First-principles data

AgRhF4 (Cmmm, No. 65) | PBEsol0 | calculated VBM–CBM gap 3.44 eV
magnesium indium telluride (P-42m, No. 111) | HSE | calculated VBM–CBM gap 1.60 eV
Y3AlSe2 (C2/m, No. 12) | rMS-RPBEl | density of states within about 0.4 eV of the Fermi energy 0.254 states/eV per atom
K2I3Br (C2/m) | GGA-PBEsol | electron band mass 0.60 m₀
Ga4P3Sb (P-43m, No. 215) | PBEsol+D3(BJ) | mean atomic volume 21.8 Å3/atom
TiRu2Ni (P4/mmm, No. 123) | GGA-PBEsol | K0 255 GPa
Nb3MoRu2 (P4/mmm, No. 123) | MACE-MPA-0 (machine-learned potential) | formation enthalpy -0.20 eV/atom
TiAuGa (F-43m, No. 216), -3.6% biaxial strain parallel to (001) | TASK | calculated minimum direct band gap 1.103 eV
Al5P3AsSb (R3m, No. 160) | GGA-PBEsol | formation enthalpy -0.41 eV/atom
In3GaSe4 (R3m, No. 160), under uniaxial strain of +0.8% in the [11-20] direction | rVV10 | lowest q = 0 optical phonon frequency ν_opt (minus sign if imaginary) 18.27 cm-1
AgZn2I5 (P1) | GGA-PBEsol (remark: doubtful: it relaxed to a cell whose proportions differ from the given one's by over 8%) | electron band mass 0.29 m₀
CuInSTe (I2_12_12_1, No. 24) | LAK (remark: doubtful: it includes the strain energy of another functional's geometry) | formation enthalpy -0.53 eV/atom
TiCrRu2Ir4 (P4/mmm) | HSE (remark: doubtful: the cells may be in different spin or electronic states, so their differences needn't come from the stated change) | ΔE_mix vs. P4/mmm TiCrIr6 and P4/mmm TiCrRu6 34.58 meV/atom
Cs3KS2 (P-4m2, No. 115) | GGA-PBEsol (remark: without LO-TO splitting) | highest optical phonon frequency at Γ 177 cm-1
Lu3N2 (P-3m1, No. 164), in the Sc3N2 lattice | GGA-PBEsol | bulk resistivity at room temperature 12.7 uOhm cm
Pb4ZnS3Se2 (R3m, No. 160), in the Pb4CdS3Se2 lattice | MACE-MPA-0 (machine-learned potential) (remark: without LO-TO splitting) | highest optical phonon frequency at Γ 246 cm-1
Ir2InGa (P4/mmm, No. 123) | GGA-PBEsol (remark: without LO-TO splitting) | highest optical phonon frequency at Γ 230 cm-1
MgZnO2 (P-6m2, No. 187), under uniaxial strain of +2.4% in the [1-100] direction | r²SCAN | mean atomic volume 11.2 Å3/atom
Ta4Cu (Fmmm) | PET-OMAD-S (machine-learned potential) | formation enthalpy 0.06 eV/atom
krypton (Pm-3n, No. 223), at 1.5 gigapascals | HSE06+D3 | lowest q = 0 optical phonon frequency ν_opt (minus sign if imaginary) 22.68 cm-1
ZrTi2Ag3Zn3In3 (Cmm2, No. 35) | SOGGA | formation enthalpy -0.17 eV/atom
LaAg3Al2 (P6/mmm) | r²SCAN | mean atomic volume 20.2 Å3/atom; vs experimental value: volume = 20.21 Å³/atom (diffraction)
Pb2Cd2SSe3 (Pm, No. 6) | rev-vdW-DF2 (remark: doubtful) | electron band mass 0.20 m₀
B2 VRu, under uniaxial strain of +1.5% in the [111] direction | PET-OMAD-S (machine-learned potential) | ΔE vs. the undeformed cell 2.271 meV/atom | longitudinal stress in uniaxial tension (+) or compression (−) 3.724 GPa